Simulation summary

Formula	Space group	Case	Theory	Result	observed
BaBe2N2	I4/mcm	-	r²SCAN	unit-cell parameter a 5.645 angstrom; c 8.433 angstrom	a = 5.665, c = 8.394 Å (powder, Rietveld refinement)
AgNaRbSb	P21/m	neutral Ag-on-Sb antisite defect (Ag_Sb), 32-site supercell, all Δμ = 0 relative to the elemental phases	r²SCAN	E_form 2.99 eV	-
ZrTi3Sb2P2	P3m1	-	GGA-PBEsol	density of states N(E) averaged over approximately EF ± 0.4 eV 0.427 states/eV per atom	-
V5S4	I4/m	-	HSE	density of states N(E) averaged over approximately EF ± 0.4 eV 0.378 states/eV per atom	-
8H-SiC	P63mc	Zn substituting for Si (site 4 of 4), 3.12% Zn	DD-r2SCANH	theoretical E_LUMO − E_HOMO 0.000 eV	-
Mg3IrGa3Ge2	P-62m	-	GGA-PBEsol	frequency of the lowest Γ-point optical mode (negative values denote imaginary frequencies) 90.97 1/cm	-
In5NP4	I-4	Ge dopant on a P site (Ge_P), 1 out of 16	r2SCAN+rVV10	theoretical largest gap near EF 0.331 eV; theoretical E_LUMO − E_HOMO 0.000 eV	-
Al3Zr2Hf2	P6/mmm	-	optB86b-vdW	density of states N(E) averaged over approximately EF ± 0.4 eV 0.588 states/eV per atom	-
MnPtCu2	I4/mmm	-	HSE	density of states N(E) averaged over approximately EF ± 0.2 eV 0.264 states/eV per atom; degree of spin polarisation around EF -24.86 %; highest spin moment of any atom 4.319 μ_B	-
NbZr3O	R-3m	-	r²SCAN	unit-cell parameter a 6.345 angstrom; c 7.773 angstrom	-
CuO2Br	R-3m	-	HSE	density of states N(E) averaged over approximately EF ± 0.2 eV 0.288 states/eV per atom; degree of spin polarisation around EF -41.01 %; highest spin moment of any atom 0.889 μ_B	-
Ag3LiK4Se4	I-42m	-	PET-MAD-S 1.6 (machine-learned potential)	average volume per atom 25.9 Å³ per atom	-